{"formula": "Pb2MoWO8", "sg": "I-4", "xc": "LDA+U", "V/N [Å³ per atom]": 14.2}
{"formula": "monoclinic Ag1 Al1 S1 Se1", "sg": "No. 9", "xc": "DFT-PBE", "V/N [Å³ per atom]": 23.4}
{"formula": "monoclinic Al2 As3 B2 Sb1", "sg": "No. 8", "xc": "DFT-PBEsol", "V/N [Å³ per atom]": 19.0}
{"formula": "zinc-blende GaP", "sg": "No. 216", "experimental value": "volume 20.24 Å³/atom (diffraction)", "xc": "PET-MAD-S 1.6 (machine-learned potential)", "V/N [Å³ per atom]": 20.2}
{"formula": "orthorhombic Al1 As1 In2 P2", "sg": "No. 44", "xc": "DFT-PBE", "V/N [Å³ per atom]": 25.3}
{"formula": "cubic LaAlO₃", "sg": "No. 221", "experimental value": "volume 11.11 Å³/atom (diffraction)", "xc": "DFT-PBE", "V/N [Å³ per atom]": 11.1}
{"formula": "monoclinic Al2 P1 Sb1 Zr4", "sg": "No. 6", "xc": "DFT-PBEsol", "V/N [Å³ per atom]": 19.1}
{"formula": "orthorhombic Ni3 Pd1", "sg": "No. 47", "xc": "MACE-MPA-0 (machine-learned potential)", "V/N [Å³ per atom]": 12.1}